In the lab, VCl2 (P-3m1) shows a formation enthalpy of -452 kJ/mol, or -1.56 eV/atom (298 K). At the HSE06+D3 level, 1T-VCl$_{2}$ shows a formation energy of -1.86 eV per atom.
Experimentally, Re3B (Cmcm) has a = 2.89, b = 9.313, c = 7.258 Å (diffraction, on the paper's own axes). According to DFT-LDA, orthorhombic Re$_{3}$B (Cmcm, #63) has a lattice constant a of 2.865 Å, a lattice constant b of 9.284 Å and a lattice constant c of 7.234 Å.
According to GGA-PBE, C14 HfAl$_{2}$ has a volume of 17.3 Å³ per atom.
Experiment gives V2O3 (R-3c) a volume of 9.91 Å³/atom (diffraction). According to r²SCAN+D4, corundum-type V$_{2}$O$_{3}$ (R$\bar{3}$c, #167) has a volume of 9.8 Å³ per atom.
At the PBE0 level, half-Heusler HfCoSb shows a calculated least direct gap of 3.18 eV.
When Ba2YGaTe5 (Cmc21) is measured, the band gap is 1.08 eV (powder, diffuse reflectance). According to B3LYP, orthorhombic Ba$_{2}$YGaTe$_{5}$ (Cmc2$_{1}$, #36) has a calculated least direct gap of 1.55 eV.
According to PBE+D3, L12 FePd$_{3}$ (Pm$\bar{3}$m, #221) has a volume of 14.2 Å³ per atom.
According to PBE0, kotoite-type Ni$_{3}$(BO$_{3}$)$_{2}$ has a calculated least direct gap of 5.79 eV.
Experimentally, Tl2Hg3Se4 (C2/c) has a volume of 27.26 Å³/atom (293 K, diffraction). At the GGA-PBEsol level, monoclinic Tl$_{2}$Hg$_{3}$Se$_{4}$ (C2/c, #15) shows a volume of 27.1 Å³ per atom.
As measured, CuCl (F-43m) has a volume of 19.90 Å³/atom (diffraction). At the SCAN level, zinc-blende CuCl (F-43m) shows a volume of 19.1 Å³ per atom.
At the GGA-PBEsol level, 1T-SnS$_{2}$ shows a highest phonon at Γ with LO-TO splitting of 351 cm⁻¹.
As measured, LaCuOSe (P4/nmm) has a band gap of 2.8 eV (ZrCuSiAs type). According to DD-RSH-CAM with spin-orbit coupling, LaCuOSe (P4/nmm) (on the r2SCAN structure) has a calculated least direct gap of 3.19 eV.
According to HSEsol, 1T-PtS$_{2}$ (P$\bar{3}$m1, #164) (remark: the highest of several in any direction) has a LO phonon at Γ of 355 cm⁻¹.
Measurements on TlInSe2 (I4/mcm) find a band gap of 1.12 eV (thermal gap from electrical transport). At the AM05 level, tetragonal TlInSe$_{2}$ (I4/mcm, #140) shows a calculated band gap of 0.54 eV.
According to r²SCAN, monoclinic CuMnO$_{2}$ has a calculated least direct gap of 1.12 eV.
Experimentally, CsErZnTe3 (Cmcm) has a = 4.36, b = 16.706, c = 11.534 Å (153 K, diffraction, on the paper's own axes). According to optB86b-vdW, CsErZnTe3 (Cmcm) has a lattice constant a of 4.354 Å, a lattice constant b of 16.703 Å and a lattice constant c of 11.525 Å.
According to revPBE+D3, Mn7SiO12 (I41/acd) (remark: D3 may have made this false) has a spin moment of Mn of 3.94 μB.
When CuI (F-43m) is measured, the formation enthalpy is -67.9 kJ/mol (298.15 K). According to MS2, marshite (CuI) has a formation energy of -0.03 eV per atom.
When MgMoO4 (C2/m) is measured, the static permittivity is 7.07 (ceramic, at microwave frequency). At the r²SCAN level, wolframite-type MgMoO4 (P2/c) shows a static dielectric constant of 14.5.
According to r²SCAN+D3, chalcopyrite CuGaTe2 (I-42d) has a volume of 26.8 Å³ per atom.
In experiments on BaZrO3 (Pm-3m), the shear modulus is 103 GPa (cubic perovskite), the Young's modulus is 240.5 GPa (polycrystal, 96% dense, 298 K) and the Poisson's ratio is 0.237 (polycrystal, 96% dense, 298 K). At the optB88-vdW level, cubic BaZrO3 (Pm-3m) shows an isotropic shear modulus of 96.4 GPa, an isotropic Young's modulus of 240 GPa, an isotropic Poisson's ratio of 0.244, an elastic constant C11 of 308 GPa, an elastic constant C12 of 81.0 GPa and an elastic constant C13 of 81.0 GPa.
Experiment gives Hg3Se2Br2 (C2/m) a volume of 28.79 Å³/atom (diffraction). At the SCAN level, monoclinic Hg$_{3}$Se$_{2}$Br$_{2}$ (C2/m, #12) shows a volume of 29.9 Å³ per atom.
Measurements on SiAs2 (Pa-3) find a = 6.023 Å (diffraction). According to r²SCAN, cubic SiAs$_{2}$ has a lattice constant a of 6.056 Å.
At the GGA-PBE level, vacancy-ordered double perovskite Rb$_{2}$TeBr$_{6}$ (Fm$\bar{3}$m, #225) shows a volume of 38.0 Å³ per atom.